Simulation summary

La2Sn2O7 pyrochlore by HSE06 => computed direct band gap 4.40 eV, computed band gap including spin-orbit coupling 4.39 eV [experimental value: optical gap 3.93 eV (cubic, hydrothermal powder, 13 nm crystallites, from absorption edge, UV-vis diffuse reflectance), band gap 4.5 eV (pyrochlore)]
LaMo5O8 (P2_1/c) by HSE06 => computed direct band gap 0.49 eV
AgCuGa2Te2Se2 (C2) by HSE06 => computed direct band gap 1.19 eV
Cu2InGaTe4 (I-4) by HSE06 => computed direct band gap 1.16 eV, computed band gap including spin-orbit coupling 0.90 eV [experimental value: Cu2InGaTe4 (alloy, I-42d): band gap 1.27 eV (film, optical absorption)]